Computed values

crystal & symmetry & system & theory & remark & volume [Å³/atom] & lab value \\
\hline
MoCSi & I4mm, no. 107 & under biaxial strain of +1.6% in the (001) plane & DFT-r2SCAN & - & 13 & - \\
tin lead silicide (SnPbSi$_6$) & R3m, no. 160 & under biaxial strain of -1.5% in the (0001) plane & DFT-PBE & - & 24 & - \\
Ag$_4$NBr & P-43m, no. 215 & - & DFT-PBEsol & - & 23 & - \\
Mn3CuF8 & P-42m & - & DFT-PBEsol & - & 11 & - \\
FePt$_2$Ni intermetallic & P4/mmm, no. 123 & - & EAM (force field) & - & 13 & - \\
GeC3 & Pmm2 & - & GFN1-xTB (tight binding) & doubtful: it relaxed to a cell whose proportions differ from the given one's by over 8% & 13 & - \\
Ti3VO6 & R3 & - & rev-vdW-DF2 & - & 10 & - \\
Zr$_3$Cu intermetallic & Pm-3m, no. 221 & uniaxial strain ε = -1% along [111] & DFT-PBEsol & - & 19 & - \\
BC8 Si & - & - & spline MEAM (force field) & - & 17 & volume = 18.26 Å³/atom (diffraction) \\
Y2Sc2Al3N7 & R-3m & +2.4% biaxial strain in the (0001) plane & DFT-PBE & - & 12 & - \\
HfZrSi2O8 & C222 & +1% uniaxial strain along [100] & PET-OMAD-S (machine-learned potential) & - & 11 & - \\
Ti$_2$Fe$_2$Pb intermetallic & P4/mbm, no. 127 & - & DFT-PBE & - & 16 & - \\
titanium platinum nickel silicide (TiPt$_2$NiSi$_4$) & Pm, no. 6 & under biaxial strain of +1% in the (010) plane & PET-OMat-S (machine-learned potential) & - & 15 & - \\
sodium oxide (Na$_2$O) & Pn-3m, no. 224 & - & DFT-r2SCAN & - & 21 & Na2O (Fm-3m): volume = 14.25 Å³/atom (diffraction) \\
C54 TiSi$_2$ & - & under biaxial strain of -2.4% in the (001) plane & PET-OMAD-S (machine-learned potential) & - & 13 & unstrained TiSi2 (Fddd): volume = 14.14 Å³/atom (diffraction) \\
Ge$_2$As$_2$STe$_4$ & R3m, no. 160 & under biaxial strain of -1% in the (0001) plane & DFT (LDA) & - & 25 & - \\
vanadium tungsten nitride (VWN$_2$) & Imm2, no. 44 & - & PET-MAD-S 1.6 (machine-learned potential) & - & 9 & - \\
MoNb4N5 & Immm & - & DFT-PBEsol & - & 10 & - \\
CrVO4-type FePO$_4$ & - & - & PET-OMat-S (machine-learned potential) & - & 11 & FePO4 (P3121): volume = 13.66 Å³/atom (293 K, diffraction) \\
Co3NiC2 & Pm & +2.4% biaxial strain in the (001) plane & SevenNet-0 (machine-learned potential) & - & 9 & - \\
Ti$_2$ZrCN$_2$ & I4/mmm, no. 139 & under biaxial strain of -4.5% in the (110) plane & DFT-r2SCAN & - & 10 & - \\
Zn3SeTe2 & Cmc21 & - & SevenNet-l3i5 (machine-learned potential) & - & 28 & - \\
Mg$_3$BiPAs$_2$ & P-6m2, no. 187 & - & DFT-r2SCAN & - & 29 & - \\
PtPdNi2Si4 & Pm & - & PET-MAD-S 1.6 (machine-learned potential) & - & 14 & - \\
ordered Ga$_{0.75}$Al$_{0.25}$P$_{0.875}$As$_{0.125}$ & P3m1, no. 156 & - & PET-OMat-S (machine-learned potential) & - & 21 & - \\
SrFe$_2$Sn$_9$ intermetallic & P6/mmm, no. 191 & - & DFT-PBE & - & 26 & - \\
zirconium platinum sulfide (ZrPtS$_4$) & P2/m, no. 10 & uniaxial strain ε = +1.2% along [010] & MACE-MPA-0+D3(BJ) (machine-learned potential) & - & 20 & - \\
GeSi$_2$ & P3m1, no. 156 & - & PET-OMAD-S (machine-learned potential) & - & 21 & - \\
In2GaAs3 & Cc & - & PBEsol+D3(BJ) & - & 26 & - \\
ordered Ga$_{0.5}$Al$_{0.5}$N & R3m, no. 160 & - & DFT-PBE & - & 11 & - \\
Nb6AlSb & Pm-3 & - & DFT-PBEsol & - & 18 & - \\
Ta$_3$CN$_2$ & Amm2, no. 38 & uniaxial strain ε = +0.75% along [010] & PET-OMat-S (machine-learned potential) & - & 12 & - \\